Simulation summary

tetragonal UIrSi₃ (space group I4mm, #107), platinum atom occupying an iridium lattice site, site fraction 1/5
functional: hybrid DFT (HSE06)
electronic density of states near the Fermi level (within about 0.4 eV): 0.303 states/eV per atom
electron spin polarization in an energy window around EF: 20.08 %
total magnetic moment per cell: 13.6 μ_B
largest single-site spin moment (m_max): 2.441 μ_B

monoclinic In₆P₂As₃Sb (space group P2/m, #10)
functional: WC
electronic density of states near the Fermi level (within about 0.4 eV): 0.478 states/eV per atom

trigonal Ta₄NbMoC₃ (space group P3m1, #156)
functional: r2SCAN+rVV10
electronic density of states near the Fermi level (within about 0.4 eV): 0.320 states/eV per atom

orthorhombic NbRh (space group Pmma, #51)
functional: DFT (r2SCAN)
electronic density of states near the Fermi level (within about 0.4 eV): 0.851 states/eV per atom

Fe5Al6 (space group Immm)
functional: MEAM (force field)
volume per atom: 13 A^3/atom

tetragonal La₂AuGe (space group P4/mmm, #123), neutral germanium-site vacancy, 32-atom host supercell, chemical potentials taken from the elemental phases
functional: DFT (r2SCAN)
remark: doubtful: it includes the strain energy of another functional's geometry
E_f: 1.0 eV

tetragonal Sc₃Zn₂In (space group P4/mmm, #123), titanium atom occupying a scandium lattice site (8-fold site), site fraction 1/12
functional: DFT-PBEsol
remark: doubtful
total magnetic moment per cell: 0.076 μ_B

CdCl2 (space group R-3m)
functional: PET-MAD-S 1.6+D3(BJ) (machine-learned potential)
volume per atom: 25 A^3/atom
measured: volume = 24.94 Å³/atom (diffraction)

SiGeS2 (space group Cm)
functional: HISS
calculated energy band gap: 1.0 eV

Ir4Cu (space group I4/m), (101) surface, 12.8 Å film
functional: hybrid DFT (HSE06)
electron work function: 4.8 eV

rhombohedral PtNiO₂ (space group R3̄m, #166), (112̄0) surface, thickness t = 7.1 Å
functional: hybrid DFT (HSE06)
remark: not the ground state
electronic density of states near the Fermi level (within about 0.2 eV): 0.199 states/eV per atom
largest single-site spin moment (m_max): 1.526 μ_B

NaAgN2O4 (space group Fdd2), (100) surface, 9.6 Å film
functional: DFT (r2SCAN)
calculated lowest direct bandgap: 2.363 eV

La2C2O, (010) film, about 9 Å thick (on the ordered crystal's own axes), with N for the outermost C
functional: hybrid DFT (HSE06)
calculated energy band gap: 0.0 eV

brownmillerite-type Ca₂Al₂O₅, antimony atom occupying a calcium lattice site, site fraction 1/8
functional: SevenNet-l3i5 (machine-learned potential)
substitutional energy: 6.2 eV

monoclinic SrMnZrN₃ (space group P2₁/m, #11)
functional: DFT-PBEsol
compression modulus: 105 GPa

orthorhombic MnB (space group Cmcm, #63), (001) surface, thickness t = 13.2 Å
functional: PBEsol+DMFT
calculated energy band gap: 0.0 eV
measured: bulk MnB (Pnma): band gap = 0 eV (a metal, no gap)

trigonal Al₃Pt₂ (space group P3̄m1, #164)
functional: DFT (LDA)
electronic density of states near the Fermi level (within about 0.4 eV): 0.198 states/eV per atom

rhombohedral Pt₃Cu₄ (space group R3, #146), zinc atom occupying a platinum lattice site, x_Zn = 16.7%
functional: HSE03
electronic density of states near the Fermi level (within about 0.4 eV): 0.293 states/eV per atom

Hf2C (space group R-3m), (11-20) surface, 8.1 Å film
functional: MACE-MPA-0 (machine-learned potential)
surface energy σ: 2.3 J/m2

orthorhombic Sc₆Ru₅Fe (space group Immm, #71), neutral iron on the ruthenium site (site 3 of 3), 24-atom host supercell, chemical potentials taken from the elemental phases
functional: DFT (r2SCAN)
remark: doubtful
E_f: 1.0 eV

tetragonal Sc₃BiTe₂ (space group I4/mmm, #139), (110) surface, thickness t = 5.8 Å
functional: DFT-PBEsol
surface energy σ: 0.4 J/m2

tetragonal InBi (space group P4/nmm, #129), ruthenium atom occupying an indium lattice site, site fraction 1/16
functional: DFT-PBEsol
cell parameter a: 4.973 Å
lattice constant c: 4.660 Å
average nearest-neighbor distance at the 12-coordinate dopant site: 3.392 Å
per-atom volume change ΔV/V0: -1.624 %

orthorhombic MoCoGe (space group Pnma, #62)
functional: SCAN+rVV10
electronic density of states near the Fermi level (within about 0.4 eV): 0.839 states/eV per atom

trigonal HgZn₇S₄Te₄ (space group P3m1, #156), neutral zinc-site vacancy (site 4 of 7), 48-atom host supercell, chemical potentials taken from the elemental phases
functional: r2SCAN+D3(BJ)-ATM
E_f: 1.8 eV